First-principles data

| formula | symmetry | case | experiment | functional | calculated band gap [eV] |
|---|---|---|---|---|---|
| ordered In$_{0.75}$Al$_{0.25}$As$_{0.25}$Sb$_{0.75}$ | Cm, #8 | - | - | HSE06 hybrid DFT | 0.2 |
| Ti2Ta2Ru3Cu | R3m | (11-20) surface, 4.4 Å film | - | HSE06 hybrid DFT | 0.0 |
| Ti$_{2}$TaAl$_{9}$ | C2/m, #12 | (100) surface plane, film thickness 13.7 Å | - | HSE06 hybrid DFT | 0.0 |
| YGaSc$_{4}$Al$_{4}$N$_{10}$ | C2, #5 | - | - | PBE0 | 2.9 |
| Y$_{2}$PtSi | P2$_{1}$/m, #11 | (001) surface plane, film thickness 21.9 Å | - | HSE06 hybrid DFT | 0.0 |
| Ge5Si | P-62m | - | - | rev-vdW-DF2 | 0.0 |
| CoPSe | Pca2$_{1}$, #29 | - | - | HSE06 hybrid DFT | 1.7 |
| ordered In$_{0.75}$Al$_{0.25}$P | R$\bar{3}$m, #166 | (11$\bar{2}$0) surface plane, film thickness 3.8 Å | In0.75Al0.25P (alloy, P63mc): band gap 2.05 eV (nanostructure, 300 K, cathodoluminescence) | HSE06 hybrid DFT | 0.5 |
| ordered In$_{0.25}$Al$_{0.75}$P$_{0.5}$As$_{0.5}$ | R3m, #160 | (11$\bar{2}$0) surface plane, film thickness 4.0 Å | - | rev-vdW-DF2 | 2.1 |
| Ge4S2SeTe | R3m | (11-20) surface, 7.8 Å film | - | HSE06 hybrid DFT | 1.5 |
| BaIn3Bi2 | C2/m | - | - | HSE06 hybrid DFT | 0.0 |
| Mg3CdCu6Si2 | P3m1 | - | - | HSE06 hybrid DFT | 0.0 |
| Mg$_{7}$In$_{2}$Ga$_{2}$ | C2/m, #12 | (100) surface plane, film thickness 6.8 Å | - | HSE06 hybrid DFT | 0.0 |
| PtN2 | - | (001) film, about 12 Å thick | - | HSE06 hybrid DFT | 0.0 |
| ordered Mg$_{0.5}$Zn$_{0.5}$S$_{0.5}$Se$_{0.5}$ | P6$_{3}$mc, #186 | (10$\bar{1}$0) surface plane, film thickness 10.4 Å | - | r2SCAN meta-GGA | 2.4 |
| FeZn$_{2}$Al$_{6}$ | P$\bar{6}$2m, #189 | - | - | DFT-LDA | 0.0 |